First-principles data

When ZnBrCl [Cmc21] is calculated with HSE06+D3, the formation energy is -1.2 eV per atom.
We ran r2SCAN on Be$_4$MoNb [F$\bar{4}$3m, #216] and found that its energy relative to competing phases is 0 meV per atom.
When ReTcBr8 [Pc] is calculated with r2SCAN+rVV10, the mean atomic volume is 28 Å3/atom.
When CuAgF$_4$ [P2$_1$/c, #14] is calculated with r2SCANh, the computed band gap E$_g$ is 1.2 eV.
When Li$_4$TeO$_4$ [Cm, #8] is calculated with r2SCAN, the net magnetic moment μ is 0.0 μB/atom.
When HgK$_4$As$_2$ [R$\bar{3}$m, #166] is calculated with PBE, the mass density is 3.06 g/cc, the energy relative to competing phases is -76 meV per atom and the cohesive energy (E$_{coh}$) is 1.82 eV per atom.
When V$_2$Au$_2$F$_{15}$ [C2/m, #12] is calculated with r2SCAN+U, the formation energy is -2.1 eV per atom.
When calcite-type titanium borate [R$\bar{3}$c, #167] is calculated with PBE, the bulk modulus B$_0$ is 177 GPa.
When PtSc [Pnma, #62] is calculated with r2SCAN, the bulk modulus B$_0$ is 130 GPa.
We ran PBE on Fe$_5$CeP$_3$ [Cmcm, #63] and found that its mean atomic volume is 13 Å3/atom.
When BeCoSi [Cmcm, #63] is calculated with r2SCAN, the formation energy is -0.3 eV per atom.
We ran r2SCAN on cubic rubidium hexafluorogermanate and found that its mean atomic volume is 17 Å3/atom. In experiments on Rb2GeF6 (P63mc), the volume is 16.35 Å³/atom (diffraction).
We ran r2SCAN on GaZnFe$_6$ [P$\bar{6}$m2, #187] and found that its formation energy is 0.0 eV per atom.
We ran r2SCAN+rVV10 on Mg(ClO$_2$)$_2$·6H$_2$O [P4$_2$/nmc, #137] and found that its formation energy is -1.0 eV per atom.
When Al$_4$AuGdGe$_2$ [R$\bar{3}$m, #166] is calculated with r2SCAN, the formation energy is -0.5 eV per atom.
When Lu2AgNbO6 [Pnnm] is calculated with r2SCAN, the mean atomic volume is 13 Å3/atom.